Computed values

According to r²SCAN+rVV10, rubidium scandium uranium sulfide (Rb3Sc2US6) in C2/m has a scandium site moment of 0.07 Bohr magnetons and a uranium site moment of 2.47 Bohr magnetons. According to HSE, Sr2AgF8 in Immm has a computed smallest valence-to-conduction band separation at the same k-point of 2.90 eV. According to r²SCAN, SrY$_{2}$Rh$_{9}$ in R$\bar{3}$m has a V$_{zz}$ at the Sr nucleus of 4.93 ×10²¹ V/m², a quadrupole asymmetry parameter for strontium of 0.00, a magnitude of C$_{Q}$(Sr) of 36.3 MHz, a highest NQR transition frequency for Sr of 6.05 MHz, a V$_{zz}$ at the Y nucleus of 2.90 ×10²¹ V/m² and a quadrupole asymmetry parameter for yttrium of 0.00. At the r²SCAN level, Nb3VC2P2 in P3m1 shows an interband contribution to ε$_{2}$ at 0.5 eV of 54, an interband contribution to ε$_{2}$ at 0.75 eV of 42, an interband contribution to ε$_{2}$ at 1 eV of 39, an interband contribution to ε$_{2}$ at 1.25 eV of 32, an interband contribution to ε$_{2}$ at 1.5 eV of 23 and an interband contribution to ε$_{2}$ at 2 eV of 20. At the r²SCAN level, Ba$_{2}$Pd$_{6}$PtGe in C2/m shows a N(E$_{F}$) of 0.29 per eV per atom. At the r²SCAN+rVV10 level, Rb$_{2}$TaI$_{2}$Br$_{4}$ in Fmmm shows a V$_{zz}$ at the Rb nucleus of 1.26 ×10²¹ V/m², a quadrupole asymmetry parameter for rubidium of 0.61, a magnitude of C$_{Q}$(Rb) of 4.06 MHz, a highest NQR transition frequency for Rb of 2.15 MHz, a V$_{zz}$ at the Ta nucleus of 14.1 ×10²¹ V/m² and a quadrupole asymmetry parameter for tantalum of 0.70. According to r²SCAN+U+rVV10, Li$_{3}$MoBr$_{8}$ in P2 has a net spin moment of 0.1 μ_B/atom. At the r²SCAN level, MgCO$_{3}$ in P321 shows a volume per atom of 9 A^3/atom. As measured, MgCO3 (R-3c) has a volume of 9.32 Å³/atom (diffraction). According to r²SCAN, BaPdPtAl$_{2}$ in P4/nmm has a DOS at the Fermi level (SOC included) of 0.56 per eV per atom. According to r²SCAN+U+rVV10, CsInVBr$_{6}$ in P312 has a centroid of the occupied V 3d PDOS (E$_{VBM}$ = 0) of -0.76 eV, a per-atom electron population of the occupied Br(4p) states of 5.5 and a centroid of the occupied Br 4p PDOS (E$_{VBM}$ = 0) of -2.74 eV. According to r²SCAN, ScMnRhPd in F-43m has a L* of 73, a CIE 1976 a* coordinate of 6, a CIE 1976 b* coordinate of 7 and a chroma (C*$_{ab}$) of 9. At the r²SCAN level, Ta$_{5}$Mn$_{4}$P$_{4}$ in I4/m shows an elastic tensor component C$_{11}$ of 347 GPa, an elastic tensor component C$_{12}$ of 89.4 GPa, an elastic tensor component C$_{13}$ of 163 GPa, an elastic tensor component C$_{33}$ of 336 GPa, an elastic tensor component C$_{44}$ of 156 GPa and an elastic tensor component C$_{66}$ of 107 GPa. At the r²SCAN+rVV10 level, TlAgTcCl$_{6}$ in P$\bar{3}$1c shows a largest local spin moment inside an integration sphere of 2.02 Bohr magnetons. At the r²SCAN level, La$_{5}$In$_{2}$Ge in Pbam shows a volume per atom of 32 A^3/atom. At the r²SCAN+rVV10 level, Y6CuSb2 in P-62m shows a total spin magnetization with SOC of 5.31 μB per formula unit. At the r²SCAN+rVV10 level, C10H8AgN3O2 in No. 13 shows an average net Bader charge per Ag atom of 0.62 e, an average net Bader charge per C atom of 0.20 e, an average net Bader charge per O atom of -0.64 e, an average net Bader charge per N atom of -0.71 e and an average net Bader charge per H atom of 0.09 e. According to r²SCAN+rVV10, Tl$_{2}$HgZrCl$_{6}$ in R3 has an effective mass of conduction electrons within the a–b plane of 5.2 m_0 and an electron mass parallel to the c-axis of 11 m_0. According to r²SCAN, ThPu$_{4}$H$_{10}$ in I4/mmm has an unsigned on-site spin magnetic moment (Pu, w/ SOC) of 4.21 Bohr magnetons. At the r²SCAN level, MgIn$_{2}$HfO$_{6}$ in R3 shows a r2SCAN gap without SOC of 3.24 eV. At the HSE level, KLi$_{2}$LaSb$_{2}$ in P$\bar{3}$m1 shows a computed electronic band gap of 1.1 eV. At the r²SCAN level, SrNbH$_{5}$ in Pnnm shows an E$_{form}$ of -0.4 eV/atom. According to r²SCAN shifted to the HSE06 gap, Ca$_{2}$HgOsO$_{6}$ in R3 has a RI (long-wavelength limit) of 2.74, an electronic contribution to the dielectric constant of 7.53, a refractive index at a wavelength of 589 nm of 1.77, a Δn (long-wavelength limit) of 0.992, a 589 nm birefringence of 0.838 and a photon energy hν at the 1 per micron onset of direct absorption of 1.43 eV. According to r²SCAN+rVV10, Ag$_{7}$Te$_{5}$ in C2/m has a per-atom electron population of the occupied Ag(4d) states of 9.9, a centroid of the occupied Ag 4d PDOS (E$_{F}$ = 0) of -4.37 eV, a per-atom electron population of the occupied Te(5s) states of 1.9, a centroid of the occupied Te 5s PDOS (E$_{F}$ = 0) of -11.44 eV, a per-atom electron population of the occupied Te(5p) states of 4.6 and a centroid of the occupied Te 5p PDOS (E$_{F}$ = 0) of -2.90 eV. According to r²SCAN, Sr$_{3}$ZnSn$_{2}$ in Pnma has a per-atom electron population of the occupied Zn(3d) states of 10, a centroid of the occupied Zn 3d PDOS (E$_{F}$ = 0) of -7.63 eV, a per-atom electron population of the occupied Sn(5s) states of 1.7, a centroid of the occupied Sn 5s PDOS (E$_{F}$ = 0) of -7.05 eV, a per-atom electron population of the occupied Sn(5p) states of 4.3 and a centroid of the occupied Sn 5p PDOS (E$_{F}$ = 0) of -1.51 eV. According to r²SCAN, SrPd$_{2}$SbAs in P4/nmm has an unscreened Drude plasma energy of 4.15 eV, a smallest principal Drude plasma energy ħω_p of 2.42 eV, a ħω of the lowest plasmon of 14.06 eV, a plasmonic quality factor −ε$_{1}$/ε$_{2}$ at 633 nm of 0.91, a solar-weighted absorptance of an optically thick sample of 38 % and a visible light transmission (VLT) through a 10 nm film of 52 %. At the r²SCAN level, Pt$_{2}$CuZn$_{4}$ in P2$_{1}$/c shows a real part of the dielectric constant at a wavelength of 633 nm of -8.2 and a dielectric loss factor ε″ at 633 nm wavelength of 13. At the HSE level, Ni$_{2}$Ge in Pmmn shows a computed electronic band gap of 0.0 eV. At the r²SCAN+U shifted to the HSE06 gap level, CdCrF$_{6}$ in R$\bar{3}$ shows a n$_{o}$(589 nm) of 1.64 and a n (E ∥ c, λ = 589 nm) of 1.65. At the r²SCAN level, NbCo$_{3}$Ga$_{2}$ in P4/mmm shows a real part of the dielectric constant at a wavelength of 633 nm of 3.0 and a dielectric loss factor ε″ at 633 nm wavelength of 18. At the r²SCAN level, ThRuAl in Pnma shows a DOS at the Fermi level (SOC included) of 0.52 per eV per atom. At the r²SCAN level, Y$_{2}$ZnSi$_{2}$ in P4/mbm shows a V$_{zz}$ at the Y nucleus of 4.30 ×10²¹ V/m², a quadrupole asymmetry parameter for yttrium of 0.94, a V$_{zz}$ at the Zn nucleus of -1.72 ×10²¹ V/m², a quadrupole asymmetry parameter for zinc of 0.00, a magnitude of C$_{Q}$(Zn) of 5.08 MHz and a highest NQR transition frequency for Zn of 1.52 MHz. At the r²SCAN level, CePrO$_{2}$Te in I4mm (remark: 4f levels left out) shows an energy above hull (E$_{hull}$) of 0.0 meV/atom, a volumetric mass density of 6.73 g cm⁻³, a total magnetic moment without the Pr 4f contribution of 1 μB per formula unit and a formation energy with SOC of -3.165 eV/atom.